S (P3121) was studied in HSE06, where its calculated lowest direct band-gap energy E_dir equals 3.138 eV.
Within PBEsol, GaAl5N3P3 (Cm) ((001) plane strained biaxially by +1%) is found to have a calculated lowest direct band-gap energy E_dir of 0.386 eV.
spinel Ga2ZnO4 was studied in PBE, where its calculated lowest direct band-gap energy E_dir equals 2.457 eV.
BaSrHf2O6 (P4/mmm) ((110) plane strained biaxially by +1.5%) was studied in HSE06@PBE, where its calculated lowest direct band-gap energy E_dir equals 5.509 eV.
Within r2SCAN, Tl2Ga2SeTe3 (Fmm2) is found to have a calculated lowest direct band-gap energy E_dir of 0.808 eV.
Within PBEsol, Mg2H2GeO5 (Imm2) (sheared by +1.5% between the [010] and [001] axes) is found to have a calculated lowest direct band-gap energy E_dir of 3.856 eV.
InGa3TeSe3 (P3m1) was studied in PBEsol+D3(BJ), where its calculated lowest direct band-gap energy E_dir equals 0.326 eV.
W2Mo2S3Te5 (Pm) ((001) plane strained biaxially by -3.6%) was studied in rev-vdW-DF2 (remark: doubtful: the gap is so narrow that the bands may be crossed or inverted), where its calculated lowest direct band-gap energy E_dir equals 0.546 eV.
GeSi3 (P-4m2) was studied in HSEsol, where its calculated lowest direct band-gap energy E_dir equals 1.143 eV.
LaNbO4 (P-4m2) was studied in r2SCAN+rVV10, where its calculated lowest direct band-gap energy E_dir equals 2.401 eV. In experiments on LaNbO4 (C2/c), the optical gap is 4.35 eV (from a fit that allows for excitons, at an unstated temperature, by diffuse reflectance, on a powder).
AlScTa2O8 (P2) was studied in HSE06, where its calculated lowest direct band-gap energy E_dir equals 5.457 eV.
1T-SnSe2 was studied in HSE06, where its calculated lowest direct band-gap energy E_dir equals 1.523 eV. Experimentally, SnSe2 (P-3m1) has a smallest direct gap of 1.97 eV (CdI2 type, single crystal, 77 K, allowed direct transitions, optical absorption edge).
Within PBE, rutile TiO2 (P42/mnm) (+2.4% biaxial strain in the (001) plane) is found to have a calculated lowest direct band-gap energy E_dir of 1.929 eV. In experiments on unstrained TiO2 (rutile, P42/mnm), the smallest direct gap is 3.2 eV.
Within HSE06@PBE, BaSe3 (P-421m) ((001) in-plane biaxial strain of +2.25%, no out-of-plane cell relaxation) is found to have a calculated lowest direct band-gap energy E_dir of 1.877 eV. Experiment gives unstrained BaSe3 (P-421m) a smallest direct gap of 1.7 eV (powder, optical absorption edge).
orthorhombic perovskite CdHfO3 was studied in PBE, where its calculated lowest direct band-gap energy E_dir equals 2.309 eV.
Within PBE, Y3TlZnP4 (P-43m) (+1.6% uniaxial strain along [111]) is found to have a calculated lowest direct band-gap energy E_dir of 1.791 eV.